DFT results

RPBE run on ordered HgS0.25Se0.25Te0.5 (space group P4/mmm), fixed Cd4SSeTe2 cell finished: calculated band gap Eg = 0.00 eV
HSE06 hybrid DFT run on HgZn2SeTe2 (space group P3m1) finished: calculated band gap Eg = 0.18 eV
DFT (PBE) run on RuSn2 (space group I4/mcm), under an applied pressure of 20 GPa finished: calculated band gap Eg = 0.00 eV
DFT-LDA run on MgCd2Mn3Te6 (space group P4/mmm), at 1 GPa finished: calculated band gap Eg = 0.00 eV
DFT (PBE) run on orthorhombic NiGe, under +2.25% shear between [100] and [010] finished: calculated band gap Eg = 0.00 eV
DFT (PBE) run on Al4P3Sb (space group R3m), +1% uniaxial strain along [0001] (remark: doubtful: the gap is so narrow that the bands may be crossed or inverted) finished: calculated band gap Eg = 0.11 eV
vdW-DF-cx run on GeSe (space group P63/mmc) finished: calculated band gap Eg = 0.00 eV [expt.: GeSe (Pnma): band gap 1.0 eV (single crystal, optical absorption)]
SCAN run on ordered In0.5Ga0.25Al0.25O (space group P-3m1) finished: calculated band gap Eg = 0.00 eV
DFT (PBEsol) run on NaYF4 (space group R-3m) finished: calculated band gap Eg = 6.67 eV
r2SCAN meta-GGA run on ZrO2 (space group C2/m) finished: calculated band gap Eg = 4.97 eV [expt.: ZrO2 (phase not stated): band gap 5.8 eV]
HSE06@PBE run on ordered WSe1.5Te0.5, ultrathin sheet, uniaxial strain of +3% in the sheet plane, transverse to the shortest primitive vector, no Poisson relaxation finished: calculated band gap Eg = 1.90 eV
DFT (PBEsol) run on MgHgAl4O8 (space group F-43m) finished: calculated band gap Eg = 2.37 eV
HSE06 hybrid DFT run on H4CoO2BrCl (space group Cm), FM spin arrangement finished: calculated band gap Eg = 4.12 eV
DFT (PBE) run on ordered Cd0.5Zn0.5GeO3 (space group R3), fixed CdZnSn2O6 cell finished: calculated band gap Eg = 0.77 eV
LAK run on GeSSe, sheet, on the lattice of SnSSe finished: calculated band gap Eg = 0.99 eV
vdW-DF-cx run on Ag2PbO2 (space group C2/c), +1.5% biaxial strain in the (001) plane finished: calculated band gap Eg = 0.98 eV